Computed values

Within r²SCANh, ScGaO3 [Pnma] (uniaxial strain ε = +0.75% along [001]) is found to have a calculated minimum direct band gap of 5.616 eV.

rutile (TiO2) ((001) in-plane biaxial strain of -2%) was studied in DFT-PBEsol, where its cell parameter a equals 4.506 Å, its unit-cell edge length c equals 2.989 Å, its theoretical density equals 4.370 g/cm^3, its mean nearest-neighbour distance equals 1.937 Å, its shortest O–neighbor distance in the first coordination shell equals 1.937 Å and its distance from O to its farthest first-shell neighbor equals 1.948 Å. Experimentally, unstrained TiO2 (rutile, P42/mnm) has a = 4.584, c = 2.953 Å and a density of 4.23 g/cm³.

Within DFT-PBEsol, Li2Ga [P-62m] is found to have a N(EF) of 0.277 states/eV per atom.

Within PET-OMAD-S (machine-learned potential), Ga4Al3P7 [R3m] (ordering with R3m symmetry, 14% of pairs unlike) is found to have an E_form of -0.47 eV per atom.

Within DFT-PBE, NbP [I4_1md] ((001) in-plane biaxial strain of -1%) is found to have a cell volume per atom of 15.8 Å³ per atom.

Within DFT-PBEsol, ordered CoNiGe0.5Si1.5 [Pm] ((100) in-plane biaxial strain of -4.5%) is found to have a density of electronic states g(E) within roughly 0.2 eV on either side of the Fermi level of 0.397 states/eV per atom, a strain energy of 40.27 meV/atom and an average in-plane stress (tensile positive) of -12.28 GPa.

Within DFT-r2SCAN, ordered Ba0.5Ca0.5ZrO3 [Amm2] (remark: doubtful: it includes the strain energy of another functional's geometry) is found to have an E_form of -3.52 eV per atom.

Within optB86b-vdW, BaAl4 [I4/mmm] (at 4 GPa) is found to have a cell volume per atom of 22.0 Å³ per atom.

Within rVV10, hexagonal GeSb4Te7 [P-3m1] (+2% biaxial strain in the (0001) plane, other dimensions held) is found to have an average in-plane stress (tensile positive) of 1.712 GPa.

TiVSiGe [Pm] ((010) in-plane biaxial strain of +1.6%) was studied in DFT (LDA), where its density of electronic states g(E) within roughly 0.2 eV on either side of the Fermi level equals 0.646 states/eV per atom and its average band velocity magnitude at EF equals 3.332 10⁵ m/s.

Within Tersoff (force field), ordered Ge0.3Si0.7 [Cm] is found to have a Hill-averaged shear modulus GH of 54.35 GPa, a modulus of elasticity (Hill average) of 135.9 GPa, a Poisson's ratio (Hill) of 0.250, a Vickers hardness HV from an empirical formula of 8.207 GPa, a longitudinal acoustic velocity (polycrystalline average) of 7.017 km/s and an aggregate shear-wave velocity VS of 4.050 km/s.

Within rev-vdW-DF2, SnZnO2 [P4/nmm] is found to have a direction-averaged hole mass mh (harmonic mean) of 0.685 m0.

Pb2Sn2O5Te [I422] (at 2 GPa) was studied in DFT-r2SCAN, where its cell volume per atom equals 16.2 Å³ per atom.

Be3InPAs2 [P-6m2] was studied in DFT-PBE, where its E_form equals -0.03 eV per atom.

WReTe4 [P-6m2] (at 1.5 GPa) was studied in DFT-r2SCAN, where its calculated band gap equals 0.00 eV.

Within HSE06@PBE, a sheet of MoTe2 is found to have an ionization energy of 4.98 eV.

hexagonal LiO was studied in DFT-PBEsol (remark: without LO-TO splitting), where its maximum zone-center phonon frequency (no LO-TO splitting) equals 829 cm⁻¹. As measured, it has a highest zone-centre phonon of 790 cm⁻¹ (powder, Raman).

Ag2Li2OI2 [I4/mmm] (at the lattice parameters of Na2Li2OI2) was studied in DFT-PBEsol, where its mean nearest-neighbour distance equals 2.305 Å and its mean distance between the silver site and the 2 closest atoms equals 2.333 Å.

Within PW91, In3ScO6 [R32] (remark: doubtful: it includes the strain energy of another functional's geometry) is found to have a total energy with respect to the R3-ordered phase of -0.381 meV/atom.

Within GW (G0W0 from PBEsol), ordered In1.5Ga0.5S3 [R3] is found to have a calculated minimum direct band gap of 0.887 eV.

Within DFT-PBEsol, β-NaS [P6_3/mmc] (at 4 GPa) is found to have a calculated minimum direct band gap of 1.224 eV.

Within DFT-r2SCAN, ordered Ta2.5Nb0.5CN2 [Cm] is found to have a shortest Ta–neighbor distance in the first coordination shell of 2.047 Å and a distance from Ta to its farthest first-shell neighbor of 2.200 Å.

Within DFT-PBE, BaSrHgAs2 [P3m1] (remark: doubtful) is found to have a density of electronic states g(E) within roughly 0.2 eV on either side of the Fermi level of 0.100 states/eV per atom.

Within DFT-PBE, Ga2Al5P2As5 [R3m] (uniaxial strain ε = -1.5% along [1-100]) is found to have an average strain perpendicular to the loading direction of 0.361 %.